AcFeO3 in Pnma by PBE+U → mean atomic volume 13.0 A^3/atom
orthorhombic O5 P2 in Fdd2 by r²SCAN+rVV10 → mean atomic volume 12.3 A^3/atom [measured: volume 12.45 Å³/atom (diffraction)]
Li3SiF7 in R3 by DFT-PBE → mean atomic volume 11.2 A^3/atom
K2C3O4F6 in Pnnm by PBE0 → mean atomic volume 15.5 A^3/atom
rhombohedral Bi1 Na1 Se2 in R-3m by r²SCAN+rVV10 → mean atomic volume 26.4 A^3/atom
hexagonal B1 Co4 P1 in P-6 by DFT-r2SCAN → mean atomic volume 9.7 A^3/atom
cubic Cl6 Pt1 Tl2 in Fm-3m by DFT-r2SCAN → mean atomic volume 26.5 A^3/atom [measured: volume 25.79 Å³/atom (diffraction)]
Bi2Se2S in Pnma by r²SCAN+rVV10 → mean atomic volume 27.6 A^3/atom